When Zr4HfO10 in I4/mmm is calculated with PBE (remark: doubtful: it includes the strain energy of another functional's geometry), the formation energy from the elements is -3.4 eV per atom.
We ran r²SCAN on GaCuSi in P4/nmm (remark: doubtful: it includes the strain energy of another functional's geometry) and found that its formation energy from the elements is 0.1 eV per atom.
When Pd4GeSi in C2/m is calculated with PET-OMat-S (machine-learned potential) (remark: doubtful), the formation energy from the elements is -0.5 eV per atom.
We ran PBE on In2Co4K in I4/mcm and found that its formation energy from the elements is 0.2 eV per atom.
When Hf2CTa in Imm2 is calculated with r²SCAN, the formation energy from the elements is -0.2 eV per atom.
We ran PET-OMat-S (machine-learned potential) on Ru3Ge2 in P-6m2 and found that its formation energy from the elements is 0.1 eV per atom.
We ran PET-MAD-S 1.6 (machine-learned potential) on Hg4SSe2Te in P3m1 and found that its formation energy from the elements is -0.2 eV per atom.
We ran revPBE on Zr2CaBaO6 in Imm2 (remark: doubtful: it includes the strain energy of another functional's geometry) and found that its formation energy from the elements is -3.1 eV per atom.
When Pb2Si3Ge5 in I-4m2 is calculated with PBEsol, the formation energy from the elements is 0.2 eV per atom.
We ran AM05 on Au2Cl3 in R-3c (remark: doubtful: it includes the strain energy of another functional's geometry) and found that its formation energy from the elements is 0.1 eV per atom.
We ran TPSS on Zr3CN2 in C2/m (C2/m order with 44% unlike pairs) (remark: doubtful: it includes the strain energy of another functional's geometry) and found that its formation energy from the elements is -1.6 eV per atom.
When a 2D sheet of SnGeSe4 is calculated with r²SCAN (remark: doubtful: it includes the strain energy of another functional's geometry), the formation energy from the elements is -0.3 eV per atom.
When Co3Lu2Si5 in Ibam is calculated with revPBE, the formation energy from the elements is -0.7 eV per atom.
We ran SCAN on TiZrGe2 in Pmmn (remark: doubtful: it includes the strain energy of another functional's geometry) and found that its formation energy from the elements is -0.6 eV per atom.
We ran rev-vdW-DF2 on WAsI in P-6m2 and found that its formation energy from the elements is 0.3 eV per atom.
We ran PBEsol on Ti3WSi4 in Pm and found that its formation energy from the elements is -0.7 eV per atom.
When K4PtNiH4 in P4/mmm is calculated with MACE-MPA-0 (machine-learned potential), the formation energy from the elements is -0.2 eV per atom.
When La5Sb3 in P63/mcm is calculated with RPBE (remark: doubtful: it includes the strain energy of another functional's geometry), the formation energy from the elements is -1.0 eV per atom. Experimentally, it has a formation enthalpy of -853.7 kJ/mol (300 K, direct-reaction isoperibol calorimetry).
When Al3Co3WTi in R-3m is calculated with SCAN (remark: doubtful: it includes the strain energy of another functional's geometry), the formation energy from the elements is -0.2 eV per atom.
When ZnPb2S2Se in Cm is calculated with PET-MAD-S 1.6 (machine-learned potential), the formation energy from the elements is -0.7 eV per atom.
When FePt2Li in P4/mmm is calculated with PBE (remark: not the ground state; doubtful: it includes the strain energy of another functional's geometry), the formation energy from the elements is -0.3 eV per atom.
When PbCa in P4/mmm is calculated with PBEsol, the formation energy from the elements is -0.6 eV per atom. In experiments on it, the formation enthalpy is -119.7 kJ/mol.
When Pb3ZrTi2O9 in Pm is calculated with r²SCAN, the formation energy from the elements is -2.6 eV per atom.
When Ag6PAs in P-6m2 is calculated with PBE, the formation energy from the elements is 0.1 eV per atom.